First-principles data

With DFT-r2SCAN, we obtain for TlNi₂S₂ [I4/mmm, no. 139] an average volume per atom of 18.4 Å3/atom. In the lab, it shows a volume of 18.36 Å³/atom (diffraction). Calculations on Fe₃Co₅NiGaSi₂ [Pmn2₁, no. 31] with DFT-r2SCAN yield an average volume per atom of 11.2 Å3/atom. With r2SCAN+U+rVV10, we obtain for NaNi₂AlO₆ [P2/m, no. 10] an average volume per atom of 10.9 Å3/atom. Calculations on Hf₂Pb₂C [R3̄m, no. 166] with vdW-DF-cx yield an average volume per atom of 20.4 Å3/atom. Calculations on Ba₇Hf₆Nb₂O₂₄ [R3̄m, no. 166] with DFT-HSE06 yield an average volume per atom of 14.5 Å3/atom. With DFT-r2SCAN, we obtain for Pt₄Ge [Cmmm, no. 65] an average volume per atom of 16.1 Å3/atom. Calculations on Li₂PbTeO₆ [R3̄, no. 148] with r2SCAN+rVV10 yield an average volume per atom of 11.8 Å3/atom. Calculations on Li₆AlTa₂₄Se₄₉ [Cm, no. 8] with r2SCAN+D4 yield an average volume per atom of 25.8 Å3/atom. With DFT-r2SCAN, we obtain for SiO₂ [Cmc2₁, no. 36] an average volume per atom of 17.1 Å3/atom. In experiments on SiO2 (Cmc21), the volume is 16.90 Å³/atom (150 K, diffraction). With r2SCAN+rVV10, we obtain for Hf₃W₅Se₁₀Cl₆F₆ [Amm2, no. 38] an average volume per atom of 23.3 Å3/atom. Calculations on Na6(BO4)(BO3) [P-1] with DFT-HSE06 yield an average volume per atom of 12.2 Å3/atom. With DFT-r2SCAN, we obtain for ScInAl2O6 [R3] an average volume per atom of 10.0 Å3/atom. With DFT-r2SCAN, we obtain for MnGa₃Nb₁₁WO₃₆ [P1, no. 1] an average volume per atom of 11.8 Å3/atom. With DFT-r2SCAN, we obtain for Hf₆Ge₅ [Ibam, no. 72] an average volume per atom of 18.6 Å3/atom. Calculations on GaZr₂SbSe₂ [P4̄m2, no. 115] with DFT-r2SCAN yield an average volume per atom of 20.6 Å3/atom. Calculations on ordered In₀.₇₅Al₀.₂₅As [P4̄3m, no. 215] with HSE06+D3 yield an average volume per atom of 25.9 Å3/atom. Calculations on Pd4Ag5 [I4/mmm] with DFT-r2SCAN yield an average volume per atom of 16.1 Å3/atom. With DFT-r2SCAN, we obtain for Be₂Al₃As₃Te₂ [Imm2, no. 44] an average volume per atom of 22.8 Å3/atom. With DFT-PBEsol, we obtain for Rh₃TlAl₂ [P4/mmm, no. 123] an average volume per atom of 14.6 Å3/atom. With DFT-r2SCAN, we obtain for AgPbAuO₂ [C2/c, no. 15] an average volume per atom of 17.9 Å3/atom. With r2SCAN+rVV10, we obtain for La₃₂NTe₂₃ [I4̄, no. 82] an average volume per atom of 31.1 Å3/atom. With DFT-r2SCAN, we obtain for Co₂HfTe₂ [P3̄m1, no. 164] an average volume per atom of 22.7 Å3/atom. With DFT-r2SCAN, we obtain for Ti₆AlSnO [Pmn2₁, no. 31] an average volume per atom of 15.6 Å3/atom. With r2SCAN+rVV10, we obtain for NbSe₂Br₂ [P1̄, no. 2] an average volume per atom of 26.1 Å3/atom. Experimentally, it has a volume of 26.08 Å³/atom (diffraction).